DFT results

wolframite InTaO4
functional: r2SCAN
r²SCAN fraction of the positive part of CTE(300 K) compensated by modes with γi < 0: 3 %
orientationally averaged coefficient of linear thermal expansion αL at room temperature from fully quasiharmonic r²SCAN calculations: 4.1 ×10⁻⁶ K⁻¹

LaTaO4 (space group No. 15)
functional: r2SCAN
r²SCAN fraction of the positive part of CTE(300 K) compensated by modes with γi < 0: 0.00 %
minimum principal CTE α_min at room temperature (r2SCAN): -9.5 ×10⁻⁶ K⁻¹
largest principal value of the r²SCAN thermal expansion tensor at room temperature: 25.3 ×10⁻⁶ K⁻¹
thermal expansion coefficient along the axis of lowest expansion at room temperature calculated with r2SCAN: -9.5 ×10⁻⁶ K⁻¹

Cu (space group Fm-3m)
functional: r2SCAN
r²SCAN fraction of the positive part of CTE(300 K) compensated by modes with γi < 0: 0.00 %
orientationally averaged coefficient of linear thermal expansion αL at room temperature from fully quasiharmonic r²SCAN calculations: 16.1 ×10⁻⁶ K⁻¹
lab value: linear thermal expansion coefficient 16.5 10⁻⁶/K (298 K, CRC Handbook value)

Tb4PtGa12 (space group No. 229)
functional: r2SCAN
r²SCAN fraction of the positive part of CTE(300 K) compensated by modes with γi < 0: 0.00 %
orientationally averaged coefficient of linear thermal expansion αL at room temperature from fully quasiharmonic r²SCAN calculations: 16.2 ×10⁻⁶ K⁻¹
high-temperature limit of αK_T calculated with r²SCAN: 4.02 MPa/K

PtHfO4 (space group P2/c)
functional: r2SCAN
r²SCAN fraction of the positive part of CTE(300 K) compensated by modes with γi < 0: 2 %
orientationally averaged coefficient of linear thermal expansion αL at room temperature from fully quasiharmonic r²SCAN calculations: 3.3 ×10⁻⁶ K⁻¹

Li6BeO4 (space group No. 15)
functional: r2SCAN
r²SCAN fraction of the positive part of CTE(300 K) compensated by modes with γi < 0: 0.00 %
r2SCAN mismatch in average coefficient of linear thermal expansion at room temperature against a target of 17 × 10⁻⁶/K: 6.5 ×10⁻⁶ K⁻¹

TmZr3 (space group No. 194)
functional: r2SCAN
r²SCAN fraction of the positive part of CTE(300 K) compensated by modes with γi < 0: 0.00 %
orientationally averaged coefficient of linear thermal expansion αL at room temperature from fully quasiharmonic r²SCAN calculations: 7.1 ×10⁻⁶ K⁻¹

AuScO2 (space group No. 166)
functional: r2SCAN
r²SCAN fraction of the positive part of CTE(300 K) compensated by modes with γi < 0: 12 %
orientationally averaged coefficient of linear thermal expansion αL at room temperature from fully quasiharmonic r²SCAN calculations: 5.8 ×10⁻⁶ K⁻¹

zircon (ZrSiO4)
functional: r2SCAN
r²SCAN fraction of the positive part of CTE(300 K) compensated by modes with γi < 0: 15 %
orientationally averaged coefficient of linear thermal expansion αL at room temperature from fully quasiharmonic r²SCAN calculations: 2.9 ×10⁻⁶ K⁻¹
lab value: linear thermal expansion coefficient 4.5 10⁻⁶/K (zircon, 298 to 1273 K, mean)

TmCoC2 (space group No. 38)
functional: r2SCAN
r²SCAN fraction of the positive part of CTE(300 K) compensated by modes with γi < 0: 0.00 %
orientationally averaged coefficient of linear thermal expansion αL at room temperature from fully quasiharmonic r²SCAN calculations: 7.4 ×10⁻⁶ K⁻¹

MgHfO3 (space group No. 161)
functional: r2SCAN
r²SCAN fraction of the positive part of CTE(300 K) compensated by modes with γi < 0: 0.00 %
orientationally averaged coefficient of linear thermal expansion αL at room temperature from fully quasiharmonic r²SCAN calculations: 7.5 ×10⁻⁶ K⁻¹

BeSiO3 (space group Ibam)
functional: r2SCAN
r²SCAN fraction of the positive part of CTE(300 K) compensated by modes with γi < 0: 9 %
orientationally averaged coefficient of linear thermal expansion αL at room temperature from fully quasiharmonic r²SCAN calculations: 3.6 ×10⁻⁶ K⁻¹

ordered Mg0.5Cd0.5SiAs2 (space group No. 82)
functional: r2SCAN
r²SCAN fraction of the positive part of CTE(300 K) compensated by modes with γi < 0: 15 %
orientationally averaged coefficient of linear thermal expansion αL at room temperature from fully quasiharmonic r²SCAN calculations: 5.6 ×10⁻⁶ K⁻¹
largest principal value of the r²SCAN thermal expansion tensor at room temperature: 8.8 ×10⁻⁶ K⁻¹
minimum principal CTE α_min at room temperature (r2SCAN): -1.1 ×10⁻⁶ K⁻¹
thermal expansion coefficient along the axis of lowest expansion at room temperature calculated with r2SCAN: -1.1 ×10⁻⁶ K⁻¹

Zn2Sc2O5 (space group No. 160)
functional: r2SCAN
r²SCAN fraction of the positive part of CTE(300 K) compensated by modes with γi < 0: 10 %
orientationally averaged coefficient of linear thermal expansion αL at room temperature from fully quasiharmonic r²SCAN calculations: 6.0 ×10⁻⁶ K⁻¹

SrCu4Sn2 (space group No. 140)
functional: r2SCAN
r²SCAN fraction of the positive part of CTE(300 K) compensated by modes with γi < 0: 0.00 %
orientationally averaged coefficient of linear thermal expansion αL at room temperature from fully quasiharmonic r²SCAN calculations: 19.7 ×10⁻⁶ K⁻¹

BeGaBO4 (space group No. 24)
functional: r2SCAN
r²SCAN fraction of the positive part of CTE(300 K) compensated by modes with γi < 0: 15 %
orientationally averaged coefficient of linear thermal expansion αL at room temperature from fully quasiharmonic r²SCAN calculations: 3.3 ×10⁻⁶ K⁻¹

BaCaLa2O2F6 (space group R3m)
functional: r2SCAN
r²SCAN fraction of the positive part of CTE(300 K) compensated by modes with γi < 0: 1 %
orientationally averaged coefficient of linear thermal expansion αL at room temperature from fully quasiharmonic r²SCAN calculations: 18.6 ×10⁻⁶ K⁻¹
r2SCAN mismatch in average coefficient of linear thermal expansion at room temperature against a target of 17 × 10⁻⁶/K: 0.4 ×10⁻⁶ K⁻¹

Y6IrO12 (space group R-3)
functional: r2SCAN
r²SCAN fraction of the positive part of CTE(300 K) compensated by modes with γi < 0: 0.00 %
orientationally averaged coefficient of linear thermal expansion αL at room temperature from fully quasiharmonic r²SCAN calculations: 8.3 ×10⁻⁶ K⁻¹

ZnCo2O4 (space group P2/m)
functional: r2SCAN
r²SCAN fraction of the positive part of CTE(300 K) compensated by modes with γi < 0: 0.00 %
orientationally averaged coefficient of linear thermal expansion αL at room temperature from fully quasiharmonic r²SCAN calculations: 11.9 ×10⁻⁶ K⁻¹

2H-CuScO2 (space group P63/mmc)
functional: r2SCAN
r²SCAN fraction of the positive part of CTE(300 K) compensated by modes with γi < 0: 32 %
orientationally averaged coefficient of linear thermal expansion αL at room temperature from fully quasiharmonic r²SCAN calculations: 3.9 ×10⁻⁶ K⁻¹

double perovskite Ca2MgIrO6
functional: r2SCAN
r²SCAN fraction of the positive part of CTE(300 K) compensated by modes with γi < 0: 0.00 %
orientationally averaged coefficient of linear thermal expansion αL at room temperature from fully quasiharmonic r²SCAN calculations: 9.8 ×10⁻⁶ K⁻¹
relaxation strength for thermoelastic damping (TED) at room temperature from r2SCAN: 12.23 parts per thousand

Cs2TlCuVTe4 (space group No. 19)
functional: r2SCAN
r²SCAN fraction of the positive part of CTE(300 K) compensated by modes with γi < 0: 0.00 %

ZrSn3O8 (space group No. 13)
functional: r2SCAN
r²SCAN fraction of the positive part of CTE(300 K) compensated by modes with γi < 0: 11 %
orientationally averaged coefficient of linear thermal expansion αL at room temperature from fully quasiharmonic r²SCAN calculations: 3.5 ×10⁻⁶ K⁻¹

C40 NbSi2 (space group P6222)
functional: r2SCAN
r²SCAN fraction of the positive part of CTE(300 K) compensated by modes with γi < 0: 0.00 %
orientationally averaged coefficient of linear thermal expansion αL at room temperature from fully quasiharmonic r²SCAN calculations: 7.4 ×10⁻⁶ K⁻¹
lab value: linear thermal expansion coefficient 8.4 10⁻⁶/K (hexagonal)